[PBEsol] CuPt-type As2GaIn (remark: without LO-TO splitting): top optical phonon = 246 cm⁻¹
[SevenNet-0 (machine-learned potential)] Pb2F3Cl in R3m (remark: without LO-TO splitting): top optical phonon = 294 cm⁻¹
[PBEsol] Mg3NiC4 in Immm: energy of formation = 0.23 eV per atom
[PBE] Hf3O9PbSr2 in #123, +2.4% shear strain between [100] and [001]: computed smallest direct gap = 3.151 eV
[r2SCAN] GeO3Sn in #38 (remark: doubtful: it includes the strain energy of another functional's geometry): energy of formation = -1.36 eV per atom
[PBEsol] O4RuTi in #31, -1.5% uniaxial strain along [001]: lattice constant a = 3.016 Å, lattice constant b = 9.156 Å, lattice constant c = 4.495 Å, density = 5.698 g/cm³, mean distance to the nearest neighbour = 1.942 Å, shortest distance from O to its first shell of neighbours = 1.907 Å
[SevenNet-l3i5 (machine-learned potential)] Bi2GaO6Sc in #146: bulk modulus = 102 GPa
[revTPSS] S2Se2TaW in #156, +1.5% uniaxial strain along [11-20]: density of states within about 0.2 eV of the Fermi level = 0.424 states/eV per atom
[WC] NbRu6Ta in #123, +1.5% biaxial strain in the (100) plane: density of states within about 0.2 eV of the Fermi level = 1.163 states/eV per atom
[HSE06@PBE] GeMg2N4Sn in #7, +2% biaxial strain in the (001) plane, other dimensions held: computed band gap = 2.78 eV
[PBE] Cu3Ni in #65, +1.2% biaxial strain in the (100) plane: density of states within about 0.2 eV of the Fermi level = 0.524 states/eV per atom, mean Fermi velocity = 4.825 10⁵ m/s, energy relative to the unstrained cell = 2.332 meV/atom, mean in-plane stress, positive in tension = 3.032 GPa
[r2SCAN] B33 ZrNi in Cmcm, -0.8% biaxial strain in the (001) plane: volume = 16.4 Å³ per atom [observed: unstrained ZrNi (Cmcm): volume 16.65 Å³/atom (diffraction)]
[PW91] Al2O6SrTi in #155, at 5 GPa: hole mass (harmonic mean over directions) = 1.345 m_e
[EAM (force field)] Fe4CoPtNi4 in Pm: bulk modulus = 157 GPa
[PBE] β-GaAlO3 in C2/m: density = 4.710 g/cm³, mean distance to the nearest neighbour = 1.866 Å, lattice constant a = 12.16 Å, lattice constant b = 2.992 Å, lattice constant c = 5.785 Å, β of the conventional cell = 104.3 °
[WC] Sr3MgNb2O9 (strontium magnesium niobate) in #164, +1% uniaxial strain along [11-20], other dimensions held: mean electron mass = 0.67 electron masses